[a device simulation on DFT inputs] ZnBeO2 in P41212, wavelength: 193, thickness: 1200, diameter: 40, bias: 3, gap: HSE06, bands: semilocal, electron mobility: 186 (remark: with an input set by hand): electron drift mobility in the photodiode = 186.0 cm²/Vs
[r2SCAN, harmonic] NiIr7Si8 in Pm: minimum optical phonon frequency at q = 0 (r2SCAN, imaginary given as negative) = 59 1/cm, r2SCAN frequency of the highest-lying Γ phonon before the LO-TO correction = 450 1/cm, lowest phonon frequency at cell-doubling wave vectors from r2SCAN (negative values denote imaginary modes) = 9 1/cm, frequency of the most unstable phonon mode from r2SCAN (negative, or 0 if all modes are stable) = -30 1/cm, maximum phonon frequency (r2SCAN) = 457 1/cm
[r2SCAN+rVV10] Po3Se4 in R-3m: rigidity modulus = 9 GPa, E = 26 GPa
[hybrid DFT (HSE06)] LiNbO3 in R3: high-frequency dielectric constant = 4.61, lowest optical phonon frequency at Γ = 97 1/cm, max. Gamma-point phonon frequency (incl. LO/TO splitting) = 906 1/cm; vs experiment: LiNbO3 (R3c): electronic permittivity 4.5 (single crystal, at 1060 nm, square of refractive index at 1.06 um)
[DFT (r2SCAN)] Li13Cr3Mn2Si10HF10 in P4/mmm: ΔE_f = -1.73 eV atom⁻¹
[DFT (r2SCAN)] Cu3H2 in R-3c, (01-18)-oriented surface: surface energy per unit area = 0.02 J m⁻²
[r2SCAN with independent particles and HSE06's gap] cubic BAs in F-43m, gap: HSE06, wavelength: 589, thickness: 500: variation of the optical absorption onset with polarisation = 0.00 eV, optical absorption coefficient α at 589 nm = 0.00 per μm, maximum theoretical power conversion efficiency (PCE) of a solar absorber layer 500 nm thick = 0.0 %, ε_∞ (IPA) = 8.50
[hybrid DFT (HSE06)] orthorhombic CaHfO3 in Pnma: mean atomic volume = 12.7 A^3/atom
[hybrid DFT (HSE06)] ZnBe4Te5 in I-4: mean atomic volume = 23.5 A^3/atom
[anisotropic Eliashberg theory in r2SCAN] Sc3Si5 in P-62m: anisotropic Migdal–Eliashberg critical temperature T_c calculated with r²SCAN = 2.4 K
[hybrid DFT (HSE06)] Ga2GeSe in I-42d: calculated smallest direct gap = 1.10 eV, ρ_calc = 5.03 g/cm^3, energy above the lowest-energy combination of other phases = -1 meV atom⁻¹
[DFT (r2SCAN)] LaIrSi3 in I4mm: magnetic moment per atom = 0.00 μ_B/atom
[DFT (r2SCAN)] Rb2Tl2PbO6 in C2/m: ρ_calc = 7.39 g/cm^3, energy above the lowest-energy combination of other phases = -8 meV atom⁻¹, crystal binding energy relative to isolated atoms = 3.42 eV atom⁻¹
[hybrid DFT (HSE06)] CsSnSb in Pnma: calculated band-gap energy = 1.86 eV
[hybrid DFT (HSE06)] ScTiO2(BO3) in Cc: magnetic moment per atom = 0.00 μ_B/atom
[HSE06+D3] LiAlP2S6 in P-31c: mean atomic volume = 18.6 A^3/atom
[DFT (r2SCAN)] calcite-type ScBO3, temperature: 300: r2SCAN Boltzmann-transport lattice thermal conductivity κ_l along the best-conducting direction at 300 K = 18.33 W m⁻¹ K⁻¹, isotopically pure average lattice thermal conductivity at 300 K (r2SCAN, BTE) = 18.13 W m⁻¹ K⁻¹, r2SCAN BTE 4ph share of heat-carrying phonon scattering at T = 300 K = 4.7 %, phonon MFP at 50% of cumulative κ_L at 300 K from the Boltzmann transport equation with r2SCAN = 32.7 nm, κ_ph,a (300 K, r2SCAN BTE) = 18.33 W m⁻¹ K⁻¹, r2SCAN lattice thermal conductivity κ_L in the b direction at 300 K from the phonon Boltzmann equation = 18.33 W m⁻¹ K⁻¹; vs experiment: thermal conductivity 23 W/(m K) (along c, 300 K, absolute steady-state longitudinal heat flow)
[DFT (r2SCAN)] TiTaRe2 in R-3m: ρ_calc = 16.01 g/cm^3, energy above the lowest-energy combination of other phases = 11 meV atom⁻¹, crystal binding energy relative to isolated atoms = 7.34 eV atom⁻¹, DOS at E_F = 0.47 per eV per atom
[DFT (r2SCAN)] NaNiVO4 in R-3: rigidity modulus = 34 GPa, E = 89 GPa
[DFT (r2SCAN)] CaAl3 in R-3m, (0001)-oriented surface: surface energy per unit area = 0.91 J m⁻²
[DFT (r2SCAN)] ordered Sn0.5Ge0.5O2 in Cmmm, (110)-oriented surface: surface energy per unit area = 1.29 J m⁻²
[r2SCAN with the gap of HSE06, with independent particles] CsTi2SbO6 in P21/m: extinction coefficient k of the film at 193 nm = 1.01, real part of the film's complex refractive index at 193 nm = 2.07
[r2SCAN+U] K2NiO2 in Pa-3: ρ_calc = 2.38 g/cm^3, energy above the lowest-energy combination of other phases = 104 meV atom⁻¹
[the Boltzmann equation for a metal (r2SCAN, scaled by Ziman's formula, with PBEsol's spin-orbit correction)] MoOs3Si4 in R3, spin-orbit: if heavy: r2SCAN Ziman electron-phonon resistivity at 77 K, SOC-corrected where applicable = 18.38 uOhm cm